Calculated properties

When L21 FeCo2Ga (+1.5% uniaxial strain along [111]) is calculated with DFT (PBEsol) (remark: without LO-TO splitting), the top optical phonon is 267 cm-1.
When Pb2SnNbO6 in R3m is calculated with SevenNet-l3i5 (machine-learned potential) (remark: without LO-TO splitting), the top optical phonon is 693 cm-1.
When 2H-MoTe2 (+2% uniaxial strain along [11-20]) is calculated with r²SCAN+rVV10 (remark: without LO-TO splitting), the top optical phonon is 291 cm-1. When unstrained MoTe2 (P63/mmc) is measured, the highest zone-centre phonon is 290 cm⁻¹ (micro-Raman).
We ran MACE-MPA-0 (machine-learned potential) on monoclinic Sr9Te2Se in C2/m, #12 (remark: without LO-TO splitting) and found that its top optical phonon is 112 cm-1.
We ran HSE06 hybrid DFT on monoclinic ordered Sn0.1Si0.3Ge0.6 in Cm, #8 (+2.25% shear strain between [010] and [100]) (remark: without LO-TO splitting) and found that its top optical phonon is 406 cm-1.
We ran HSE03 on tetragonal PdNi2In in P4/mmm, #123 (remark: doubtful: it relaxed to a cell whose proportions differ from the given one's by over 8%; without LO-TO splitting) and found that its top optical phonon is 210 cm-1.
We ran DFT (PBEsol) on orthorhombic Al4P2AsSb in Pmm2, #25 (at 0.5 GPa) (remark: without LO-TO splitting) and found that its top optical phonon is 403 cm-1.
When Cd2Zn3Se5 in R3m is calculated with DFT (PBEsol) (remark: without LO-TO splitting), the top optical phonon is 233 cm-1.
We ran DFT (PBEsol) on tetragonal CsRb2KH4 in P4/mmm, #123 (remark: without LO-TO splitting) and found that its top optical phonon is 631 cm-1.
We ran PET-MAD-S 1.6 (machine-learned potential) on orthorhombic ordered CdS0.25Te0.75 in Pmm2, #25 (remark: without LO-TO splitting) and found that its top optical phonon is 245 cm-1.
When AlGa3Te6 in P1 is calculated with PET-OMAD-S (machine-learned potential) (remark: without LO-TO splitting), the top optical phonon is 336 cm-1.
We ran r2SCAN meta-GGA on orthorhombic ordered Mg0.5Hg0.5Te in Pmn2_1, #31 (at 1 GPa) (remark: without LO-TO splitting) and found that its top optical phonon is 272 cm-1.
We ran MACE-MPA-0 (machine-learned potential) on monoclinic Hf2CrMn2Fe in C2/m, #12 (remark: without LO-TO splitting) and found that its top optical phonon is 334 cm-1.
When monoclinic GaSe in C2/m, #12 is calculated with PET-MAD-S 1.6+D3(BJ) (machine-learned potential) (remark: without LO-TO splitting), the top optical phonon is 314 cm-1. In experiments on GaSe (ε, P-6m2), the highest zone-centre phonon is 308 cm⁻¹ (298 K, A1' mode, Raman).
We ran DFT (PBEsol) on trigonal Sc3As2S in P-3m1, #164 (+3.6% biaxial strain in the (0001) plane) (remark: without LO-TO splitting) and found that its top optical phonon is 279 cm-1.
When monoclinic Ti2N2O in C2/m, #12 is calculated with SevenNet-l3i5 (machine-learned potential) (remark: without LO-TO splitting), the top optical phonon is 665 cm-1.